Calculated properties

Compound, Space group, Case, Functional, Remark, Result, observed
Si2CSn, Pmm2, at 3 GPa, GGA-PBE, -, lattice parameter along the a axis 3.213 Å; unit-cell parameter b 3.924 Å; cell length c 5.458 Å; crystallographic density Dx 4.509 g/cc; mean nearest-neighbor separation 2.096 Å; minimum first-shell coordination distance d_min of C 1.901 Å, -
AgF4Mn, P-43m, -, revPBE, doubtful: it includes the strain energy of another functional's geometry, ΔHf -1.81 eV/atom, -
O2Sc2Se, I4/mmm, -, DFT-LDA, -, elastic stiffness constant C13 47.47 GPa; elastic stiffness constant C33 200.8 GPa; elastic stiffness constant C44 11.17 GPa; νH 0.339, -
2H-AlN, -, -, r²SCAN, -, atomic volume 10.4 Å3/atom, volume = 10.43 Å³/atom (diffraction)
CdSiCS, P3m1, -1.5% uniaxial strain along [0001], HSE, -, theoretical smallest valence-to-conduction band gap at the same k-point 2.209 eV, -
GeHf2O6Sn, -, "freestanding sheet, under an in-plane biaxial strain of +1%", r²SCAN, doubtful, VBM depth below vacuum 6.19 eV, -
TaNbN2, P-6m2, -, GGA-PBEsol, -, crystallographic density Dx 11.78 g/cc; mean nearest-neighbor separation 2.213 Å, -
GaN3ScY, P3m1, -, GW (G0W0 from PBE), -, theoretical bandgap energy 1.54 eV, -